DFT results

HSE06 run on InLuO3 (R3c), at the lattice parameters of LuBiO3 finished: theoretical E_g = 2.81 eV
evGW@r2SCAN run on K4CuAgSbBi (Cm), under uniaxial strain of +0.5% in the [001] direction finished: theoretical E_g = 1.97 eV
HSEsol run on CoHf15 (Cmmm) finished: theoretical E_g = 0.00 eV
B3PW91 run on Pb2Cd4Se3Te3 (Cm) finished: theoretical E_g = 1.80 eV
TPSS run on SrLa2Cu3Ag3 (P-62m) finished: theoretical E_g = 0.00 eV
HSE06 run on K2SiAsP (Ima2), -2.4% axial strain along [001] at fixed cross-section finished: theoretical E_g = 1.89 eV
HSE12+SOC run on Ta3Ti2Si4 (P2_1/c), at the lattice parameters of Hf2Ta3Si4 finished: theoretical E_g = 0.00 eV
GW (G0W0@r2SCAN) run on In2CdSiO6 (R3), +4.5% axial strain along [0001] at fixed cross-section finished: theoretical E_g = 2.49 eV
HSE06+D3 run on Hf2Pt2S3Se5 (P3m1), +2% uniaxial strain along [1-100], other dimensions held finished: theoretical E_g = 0.84 eV
mBJ run on CS2 (P42/mnm), at 4.5 GPa finished: theoretical E_g = 2.53 eV
r2SCAN run on ZnAl2B6 (P63/mmc) finished: theoretical E_g = 0.00 eV
PBEsol run on Bi4Cu3La3 (I-43d), under uniaxial strain of -1% in the [110] direction finished: theoretical E_g = 0.25 eV
r2SCAN run on ordered In0.5Sc0.5N (P-3m1), at the lattice parameters of GaScN2 finished: theoretical E_g = 2.06 eV
HSE06 run on Pd6MnTa (P4/mmm), external pressure of 10 GPa finished: theoretical E_g = 0.00 eV
HISS run on Ru2ZnGa (I4/mmm) finished: theoretical E_g = 0.00 eV
HSE06 run on AgYSe2 (C2/m), (100) biaxial strain, ε = -1.5% finished: theoretical E_g = 2.52 eV
HSE06+D3 run on C10H10Br2O2 (Cc) finished: theoretical E_g = 2.81 eV
PBEsol run on antifluorite Mg2C, (001) biaxial strain, ε = -2.25% finished: theoretical E_g = 0.62 eV
LDA run on ordered Mg0.2Cd0.4Hg0.4Te (I-4m2), under uniaxial strain of -2% in the [001] direction (remark: doubtful: the gap is so narrow that the bands may be crossed or inverted) finished: theoretical E_g = 0.13 eV
r2SCAN run on Ga4BP5 (R3m), external pressure of 9 GPa finished: theoretical E_g = 1.07 eV
HSE06 run on beta-NaFeO2-type MgSiN2, under uniaxial strain of +1.6% in the [001] direction finished: theoretical E_g = 5.52 eV; vs experiment: unstrained MgSiN2 (wurtzite-type superstructure, orthorhombic, Pna21): band gap = 5.6 eV (powder, X-ray absorption and emission spectroscopy)
r2SCAN run on Ni2PdCuMn2 (P4/mmm), external pressure of 4 GPa finished: theoretical E_g = 0.00 eV
PBEsol run on NbCr2B4 (Immm) finished: theoretical E_g = 0.00 eV
r2SCAN+rVV10 run on Ir2AuCu21 (P2/m) finished: theoretical E_g = 0.00 eV